Computed values

When rhombohedral ordered Mg₀.₅Hg₀.₅O (R-3m) (12 GPa) is calculated with r2SCAN, the mean atomic volume is 12.1 A^3/atom. When SrAg2SnSi (I4mm) is calculated with BLYP, the mean atomic volume is 25.0 A^3/atom. When CaYPtGa (Amm2) is calculated with PBEsol, the mean atomic volume is 22.9 A^3/atom. We ran r2SCAN on In2AlNAs2 (P3m1) and found that its mean atomic volume is 21.8 A^3/atom. We ran r2SCAN+D3(BJ) on K2HfI6 (R-3) and found that its mean atomic volume is 41.2 A^3/atom. We ran TM on cubic Mo₃P (trimolybdenum phosphide) (Pm-3n) and found that its mean atomic volume is 14.2 A^3/atom. Experimentally, Mo3P (I-42m) has a volume of 14.46 Å³/atom (173 K, diffraction). We ran r2SCAN on half-Heusler TiPtGe (F-43m) (-3% biaxial strain in the (110) plane) and found that its mean atomic volume is 16.9 A^3/atom. When tetragonal NbAg₃ intermetallic (P4/nmm) is calculated with PET-OMat-S (machine-learned potential), the mean atomic volume is 18.2 A^3/atom. When cubic gold copper antimonide (AuCu₄Sb) (F-43m) is calculated with PBEsol, the mean atomic volume is 14.1 A^3/atom. When monoclinic magnesium cadmium mercury telluride (MgCd₂HgTe₄) (Pm) (6 GPa) is calculated with HSE06, the mean atomic volume is 30.8 A^3/atom. When hexagonal IrGa intermetallic (P6₃/mmc) is calculated with MS1, the mean atomic volume is 15.6 A^3/atom. In the lab, IrGa (Pm-3m) shows a volume of 13.55 Å³/atom (diffraction). We ran HSE06 on trigonal Te (tellurium) (P3₁21) and found that its mean atomic volume is 36.2 A^3/atom. When it is measured, the volume is 33.99 Å³/atom (diffraction). When rhombohedral LaAgAu₃In intermetallic (R3m) is calculated with HSE06, the mean atomic volume is 21.3 A^3/atom. We ran PBEsol on SrHgIn2Ge (I4mm) (-2.4% biaxial strain in the (110) plane) and found that its mean atomic volume is 25.4 A^3/atom. We ran r2SCAN+rVV10 on tetragonal TiNiPd₂ intermetallic (P4/mmm) (3 GPa) and found that its mean atomic volume is 13.3 A^3/atom. We ran optPBE-vdW on hexagonal TaS (tantalum monosulfide) (P6₃/mmc) and found that its mean atomic volume is 15.7 A^3/atom. When rhombohedral CdHg₂S₂Se (R3m) is calculated with HSE06, the mean atomic volume is 27.0 A^3/atom. When Rb2CaMgF6 (Fm-3m) (at 1.5 GPa) is calculated with HISS, the mean atomic volume is 15.0 A^3/atom. We ran r2SCAN+rVV10 on orthorhombic Al₃In₂NAs₄ (Imm2) and found that its mean atomic volume is 21.7 A^3/atom. We ran B1WC on ZnAlBO4 (I-4) and found that its mean atomic volume is 10.0 A^3/atom. We ran PBEsol on tetragonal HfIn₂Ga intermetallic (I-4m2) and found that its mean atomic volume is 20.0 A^3/atom. When rhombohedral tin hafnium oxide (SnHfO₃) (R3m) (-1.5% isotropic strain within the (0001) plane) is calculated with LAK, the mean atomic volume is 14.4 A^3/atom. When tetragonal NbAs (niobium arsenide) (I4₁md) is calculated with PET-OMat-S (machine-learned potential), the mean atomic volume is 17.9 A^3/atom. Experiment gives NbAs (I41md) a volume of 17.39 Å³/atom (diffraction). We ran PET-MAD-S 1.6 (machine-learned potential) on monoclinic ordered Ta₅Mo₀.₅W₀.₅ (C2/m) (-1.5% isotropic strain within the (001) plane) and found that its mean atomic volume is 17.4 A^3/atom. When rhombohedral tin mercury selenide (SnHgSe₂) (R3m) is calculated with PBEsol, the mean atomic volume is 24.5 A^3/atom. We ran PBEsol on cubic ordered Al₀.₇₅Ga₀.₂₅Sb (P-43m) and found that its mean atomic volume is 29.0 A^3/atom. When MnP-type platinum monogermanide (-0.75% isotropic strain within the (100) plane) is calculated with HSE12s+SOC, the mean atomic volume is 16.0 A^3/atom. Experimentally, unstrained PtGe (Pnma) has a volume of 16.14 Å³/atom (diffraction). When orthorhombic Ni₂AuIn₃ intermetallic (Cmmm) is calculated with r2SCAN+rVV10, the mean atomic volume is 18.4 A^3/atom. We ran MACE-MPA-0 (machine-learned potential) on orthorhombic Nb₃CON (Imm2) (remark: doubtful: it relaxed to a cell whose proportions differ from the given one's by over 8%) and found that its mean atomic volume is 11.7 A^3/atom. We ran PET-OMAD-S (machine-learned potential) on rhombohedral scandium arsenide (Sc₃As₂) (R-3m) and found that its mean atomic volume is 21.6 A^3/atom. Experimentally, Sc3As2 (Pnma) has a volume of 20.49 Å³/atom (diffraction). We ran SCAN on trigonal calcium indium silicide (CaIn₂Si₂) (P-3m1) and found that its mean atomic volume is 24.2 A^3/atom. We ran PBEsol on rhombohedral nickel chromium fluoride (NiCrF₆) (R-3) and found that its mean atomic volume is 11.4 A^3/atom.